Ag5CuSn6 [P-3m1] by r²SCAN => volume per atom 22.3 Å³/atom
Cd$_2$HgSe$_3$ [No. 44] by Stillinger-Weber (force field) => volume per atom 27.8 Å³/atom
AlGaAs2 [P-4m2], +1.6% biaxial strain in the (001) plane by GGA-PBE => volume per atom 24.3 Å³/atom
Zr$_3$Pt [No. 194] by GGA-PBEsol => volume per atom 19.6 Å³/atom
InBaH$_3$ [No. 221] by vdW-DF-cx => volume per atom 15.8 Å³/atom
TaNbSb$_2$ [No. 44] by LAK => volume per atom 22.0 Å³/atom
Ga$_4$PAs$_3$ [No. 38] by GFN1-xTB (tight binding) => volume per atom 23.6 Å³/atom
rock-salt LiCl [Fm-3m] by rSCAN => volume per atom 16.8 Å³/atom [lab value: volume = 17.00 Å³/atom (diffraction)]